## Ni2Cu3Al (Pm)
WC results
D(E) averaged from about 0.4 eV below to about 0.4 eV above E$_F$: 0.760 states/eV per atom
spin polarisation near the Fermi level: -22.52 %
highest spin magnetic moment among all atomic sites: 0.343 μ_B

## zinc-blende BP (F-43m), -1.5% uniaxial strain along [111]
PET-OMat-S (machine-learned potential) results
mean atomic volume: 12 Å³/atom
lab value: unstrained BP (F-43m): volume = 11.77 Å³/atom (diffraction)

## S1 Se1 Te2 Zn4 (R3m)
GGA-PBEsol results
ΔE$_f$: -0.5 eV atom⁻¹

## Al2 In1 O6 Sc1 (R3), -2% (0001) biaxial strain
GGA-PBEsol results
relative change in the (0001) interplanar spacing: 1.597 %

## Cu1 F8 Mn3 (P2/m)
PBE+U results
magnetization M: 0.3 μ_B/atom

## Br3 Cl1 Fe1 Mg1, freestanding sheet, uniaxial ΔL/L$_0$ = +1% along the in-plane direction orthogonal to a shortest lattice vector
GGA-PBEsol results
vacuum work function: 5.2 eV

## Ta6AlSnC4 (P-6m2)
rev-vdW-DF2 results
remark: doubtful: it includes the strain energy of another functional's geometry
ΔE$_f$: -0.6 eV atom⁻¹

## Ca1 F6 Fe1 Hg1 (P$\bar{3}$1c)
r²SCAN results
highest spin magnetic moment among all atomic sites: 4.260 μ_B

## Co3 Pd2 (I4/mmm), ferromagnetic (110) sheets with alternating magnetization
GGA-PBEsol results
mean atomic volume: 12 Å³/atom

## I1 N1 V1, freestanding sheet, lattice parameters set to TaNI values
LDA results
vacuum work function: 5.9 eV

## Ga2AlPAs2 (P3m1), -1% biaxial strain in the (0001) plane
GGA-PBE results
remark: doubtful
ε$_∞$ (isotropic average): 11.29

## Pb2HfTiO6 (Pmm2), -1% biaxial strain in the (001) plane
GGA-PBEsol results
lattice constant a: 3.973 Å
cell parameter along the b axis: 7.851 Å
lattice constant c: 4.281 Å
crystallographic density D$_x$: 9.162 g cm⁻³
average nearest-neighbour interatomic distance: 2.030 Å
shortest O–neighbor distance in the first coordination shell: 1.760 Å

## ordered ZnS$_{0.75}$Se$_{0.25}$ (Pm)
LDA results
mean atomic volume: 19 Å³/atom

## Ba2 Nb1 O6 Ru1 (P4/mmm), at 1.5 GPa
SevenNet-0 (machine-learned potential) results
mean atomic volume: 14 Å³/atom

## zinc-blende cadmium monosulfide (F$\bar{4}$3m)
GGA-PBE results
directionally averaged hole effective mass (harmonic mean): 0.288 m0
G$_H$: 17.73 GPa
Young's modulus (Voigt–Reuss–Hill average): 47.98 GPa
C$_{11}$: 67.61 GPa
C$_{12}$: 47.74 GPa
lab value: CdS (P63mc): shear modulus = 15 GPa, Young's modulus = 42 GPa; CdS (wurtzite, zincblende): hole mass = 0.8 m_e (300 K)

## ordered In$_{0.5}$Ga$_{0.5}$Bi (P$\bar{4}$m2)
LDA results
remark: doubtful: it includes the strain energy of another functional's geometry
ΔE$_f$: 0.0 eV atom⁻¹

## ordered AlP$_{0.875}$As$_{0.125}$ (Pmm2), +1% axial strain in the [010] direction
PBE0@PBE results
calculated VBM–CBM gap: 2.8 eV

## CSi5 (P3m1)
GGA-PBE results
D(E) averaged from about 0.2 eV below to about 0.2 eV above E$_F$: 0.100 states/eV per atom
G$_H$: 62.18 GPa
Young's modulus (Voigt–Reuss–Hill average): 154.0 GPa
C$_{11}$: 162.6 GPa
C$_{12}$: 50.69 GPa
C$_{13}$: 54.48 GPa

## γ-Si3N4 (Fd-3m), at 3 GPa
GGA-PBEsol results
remark: without LO-TO splitting
top zone-centre optical mode: 967 cm^-1
lab value: Si3N4 (beta, P63/m) at ambient pressure: highest zone-centre phonon = 1045 cm⁻¹ (ceramic, 300 K, micro-Raman)

## ordered In$_{0.75}$Al$_{0.25}$As (Amm2)
r²SCAN results
configurational energy relative to the ordered Cm structure containing 42% unlike pairs: 5.577 meV/atom

## columbite-type tin(IV) oxide
GLLB-SC results
conduction-band effective mass: 0.23 m0
lab value: SnO2 (P42/mnm): electron mass = 0.3 m_e (density-of-states)

## N5 W4 Zr1 (I4/m)
WC results
remark: doubtful
D(E) averaged from about 0.2 eV below to about 0.2 eV above E$_F$: 0.362 states/eV per atom

## As5 Bi1 Se2 Te7, freestanding sheet
GGA-PBEsol results
remark: doubtful
ionization energy: 5.0 eV

## Al1 Ca1 Hg1 Li1 (F$\bar{4}$3m)
SevenNet-l3i5 (machine-learned potential) results
mean atomic volume: 21 Å³/atom

## Bi1 Br1 O4 Sb1 Y1 (I4/mmm), -0.75% (001) biaxial strain
PET-OMat-S (machine-learned potential) results
remark: without LO-TO splitting
top zone-centre optical mode: 557 cm^-1

## tungsten(IV) sulfide (P6$_3$/mmc), lattice parameters set to WSe$_2$ values
rev-vdW-DF2 results
remark: without LO-TO splitting
top zone-centre optical mode: 404 cm^-1
lab value: unstrained WS2 (P63/mmc): highest zone-centre phonon = 438.3 cm⁻¹ (powder, 300 K, infrared reflectance)

## 1T-stannic selenide, +1% (0001) biaxial strain
vdW-DF results
mean atomic volume: 31 Å³/atom
lab value: unstrained SnSe2 (P-3m1): volume = 25.64 Å³/atom (diffraction)

## Ti3V3GeSi2 (P-62m)
GGA-PBEsol results
crystallographic density D$_x$: 5.469 g cm⁻³
average nearest-neighbour interatomic distance: 2.510 Å
lattice constant a: 6.664 Å
lattice constant c: 3.357 Å
average of the 12 shortest interatomic distances from the V site: 2.760 Å

## PbI4 (P-43m)
rev-vdW-DF2 results
calculated VBM–CBM gap: 0.0 eV

## S1 Se6 Te1 Ti4 (P3m1)
PBE+D3(BJ) results
mean atomic volume: 21 Å³/atom

## zirconium(III) nitride (P6$_3$/mmc), +1% [0001] uniaxial strain, lateral dimensions fixed
r²SCAN results
remark: without LO-TO splitting
top zone-centre optical mode: 452 cm^-1

## N1 Nb1 O3 Ti1 (P2$_1$), lattice parameters set to ZrNbNO$_3$ values
HSE06 results
calculated VBM–CBM gap: 3.4 eV